[r2SCAN+rVV10] Na5Li4Bi5S12 (space group P3m1): net magnetization = 0.00 μ_B/atom
[r2SCAN] Tl3PrTe4 (space group R-3m): density = 7.44 g/cc, DOS at the Fermi level = 0.278 per eV per atom
[r2SCAN+rVV10] MnNiSn (space group F-43m): DOS at the Fermi level = 0.59 per eV per atom
[r2SCAN] BaPd3Ga2 (space group Imma), spin polarization neglected: formation energy from the elements = -0.78 eV per atom
[r2SCAN] Cs2Li3In3O7 (space group P31m): calculated energy band gap = 2.69 eV
[r2SCAN] LiEuBr3 (space group Pnma): volume per atom = 26.8 Å³ per atom
[r2SCAN+U+rVV10] NiVOF5 (space group P-1): density = 4.01 g/cc, ΔE vs. competing phases = -10 meV/atom
[r2SCAN+U] MnCrO(PO4) (space group C2/c): volume per atom = 11.2 Å³ per atom
[r2SCANh] ordered K0.5Na0.5NO3 (space group R3), spin polarization neglected: formation energy from the elements = -1.00 eV per atom
[r2SCAN] ordered Cs0.75Li0.25Pb (space group Cmcm): formation energy from the elements = -0.38 eV per atom
[PBE] B11 TiAu (space group P4/nmm): volume per atom = 17.1 Å³ per atom [experiment: TiAu (Pm-3m): volume 17.23 Å³/atom (diffraction)]
[r2SCAN+rVV10] Tl2WF6 (space group I4/mmm) (remark: the magnetic order is undecided): maximum local moment m_max = 0.88 Bohr magnetons, μ_0M_s = 0.15 T, E(lowest non-FM order) − E(FM) = 0.0 meV per magnetic atom